Computed values

tetragonal tantalum arsenide (TaAs) (I41md) by PW91 (remark: doubtful: it includes the strain energy of another functional's geometry) → ΔHf -0.54 eV per atom
monoclinic TiW4 intermetallic (C2/m) by LDA → ΔHf -0.09 eV per atom
hexagonal titanium carbide (TiC) (P63mc) by LAK (remark: doubtful: it includes the strain energy of another functional's geometry) → ΔHf -0.54 eV per atom; vs observed: TiC (Fm-3m): formation enthalpy -186 kJ/mol (give or take 0.093, at 298 K)
Cs6CoZnCl10 (I-42m) by PBEsol → ΔHf -1.70 eV per atom
Ga3AlN2P2 (P3m1) by PBE (remark: doubtful: it includes the strain energy of another functional's geometry) → ΔHf -0.31 eV per atom
monoclinic hafnium tungsten nitride (HfWN) (Cm) by PET-MAD-S 1.6 (machine-learned potential) → ΔHf -0.86 eV per atom
tetragonal barium calcium chromium oxide (BaCaCr2O6) (P4/mmm) by r2SCAN (remark: not the ground state; doubtful: it includes the strain energy of another functional's geometry) → ΔHf -2.59 eV per atom
orthorhombic tantalum niobium phosphide (TaNb2P3) (Cmmm) by PBEsol → ΔHf -0.65 eV per atom